DFT results

[PBE0 with 13% exact exchange] RuSi4P4 (#1), share: 13: band gap calculated using PBE0 with 13% Hartree–Fock exchange = 2.17 eV; vs measured: optical gap 1.9 eV (at an unstated temperature, by diffuse reflectance)